* YPt8P2 in C2/m, no. 12: r2SCAN meta-GGA r2SCAN plasma frequency 3.66 eV, 300 K resistivity of 8-nm-wide square nanowires calculated with the r²SCAN functional 49.9 μΩ-cm, r2SCAN electron-phonon resistivity at 77 K in the Ziman approximation 6.82 μΩ-cm, Drude relaxation time at 300 K (r2SCAN) 11.0 fs, phonon-limited temperature coefficient of resistivity α (300 K) 0.350 % per K, maximum-to-minimum directional resistivity ratio from the r²SCAN functional 1.84
* antiperovskite Ba3SnO in Pm-3m, no. 221: r2SCAN+rVV10 visible light transmittance of a film 200 nm thick 0.00 %, plasmonic quality factor −ε_1/ε_2 at 555 nm 0.00, R(555 nm) 39 %, difference in %R between polarizations (λ = 555 nm) 0 points
* BaCdF4 in C2/c, no. 15: r2SCAN+rVV10 density 5.23 g/cm^3, E_coh 4.51 eV/atom
* kyawthuite (bismuth antimonate) in C2/c, no. 15: r2SCANh static ε_r 19.0; vs lab value: static permittivity = 19.3 (powder, microwave dielectric measurement)
* Ca2InN in Cmcm, (021) surface: r2SCAN meta-GGA electron work function 2.58 eV
* BiCdO2Cl in P21/m, no. 11: r2SCAN+D4 wavenumber of the lowest optical phonon at the Γ point 70 cm^-1, frequency of the highest optical mode at the Γ point (LO–TO splitting included) 579 cm^-1
* LiCa2CuN2 in P42/mnm, no. 136: HSE06 hybrid DFT calculated smallest direct band-gap energy E_g,dir 2.12 eV
* ordered Hg0.5Zn0.5S in R3m, no. 160: G0W0 with spin-orbit coupling calculated band gap E_g 1.48 eV
* MnNi2In4 in P4/mmm, no. 123, (101) slab: r2SCAN meta-GGA electron work function 4.16 eV
* Hf3Al2 in P42/mnm, (100) surface: r2SCAN meta-GGA γ_surf 2.00 J m-2
* SrSn3Te4 in R-3m, no spin: r2SCAN+rVV10 ΔH_f -0.70 eV/atom
* Pa3Ni4Si4 in Immm, no. 71: r2SCAN, with independent particles extinction coefficient κ of the film at a wavelength of 193 nm 2.18, real part of the film's complex refractive index at 193 nm 2.22, thickness for OD 3 at 193 nm 48 nm
* Y3Ge7 in Cmmm: r2SCAN meta-GGA intermediate principal plasma energy normalized to the largest 0.92, solar absorptivity of a planar surface 33 %, visible light transmittance of a film 10 nm thick 21.2 %, plasmonic quality factor −ε_1/ε_2 at 555 nm 0.36, R(555 nm) 62 %, difference in %R between polarizations (λ = 555 nm) 13 points
* BaCa2UN4 in Fmm2, no. 42, (111) slab: r2SCAN meta-GGA γ_surf 0.74 J m-2
* LuZnGaO4 in P2/m, no. 10: HSE06 hybrid DFT calculated smallest direct band-gap energy E_g,dir 4.11 eV
* RuRhGa2 in Fm-3m, no. 225, spin-orbit: if heavy: r2SCAN meta-GGA logarithmically averaged phonon energy ħω_log 16.7 meV, λ⟨ω²⟩ (r2SCAN, with any SOC correction) 61 meV²
* MgVO3 in Cmcm: r2SCAN meta-GGA (remark: the magnetic order is undecided) largest atomic magnetic moment 0.72 μ_B, saturation magnetisation μ_0M_s 0.17 T, lowest energy among non-FM spin configurations, referenced to FM 0.0 meV per magnetic atom
* α-B2O3 in P3121: TASK TASK-calculated energy separation between the lowest direct gap and the fundamental gap 0.21 eV
* Fe6Ge5 in C2/m, no. 12: r2SCAN meta-GGA density 8.00 g/cm^3, energy relative to the most stable decomposition products 103 meV atom⁻¹, E_coh 4.26 eV/atom, density of states at the Fermi level 0.42 per eV per atom
* ordered Ba0.8Sr0.2O in I4/m, no. 87: r2SCAN+rVV10 net magnetic moment μ 0.00 Bohr magnetons per atom
* CuAl3P2Se2 in P-4m2, no. 115, temperature: 300, grain: 1: Boltzmann equation in the hybrid HSE06 orientationally averaged κ_ph at T = 300 K from the BTE with HSE06 force constants 8.58 W/(m·K), min. principal κ_L (300 K, BTE, HSE06) 4.27 W/(m·K), lattice thermal conductivity anisotropy ratio κ_max/κ_min at 300 K (BTE, HSE06) 2.51, mean relative phonon linewidth at 300 K (BTE, HSE06) 1.11 %, off-diagonal fraction κ_OD/κ_L at 300 K from phonon Boltzmann transport at the HSE06 level 1.19 %, HSE06 mean phonon thermal conductivity κ_ph from the Boltzmann transport equation at 300 K and 1 nm grain size 0.682 W/(m·K)
* Mg2Sn2AsP3 in C2, no. 5: HSE06+D3 calculated band gap E_g 2.11 eV
* CaMgF4 in C2/c, no. 15: r2SCAN meta-GGA net magnetic moment μ 0.00 Bohr magnetons per atom
* Ag2HgO2 in P43212, no. 96: HSE06 hybrid DFT calculated smallest direct band-gap energy E_g,dir 1.46 eV, density 8.61 g/cm^3, energy relative to the most stable decomposition products 9 meV atom⁻¹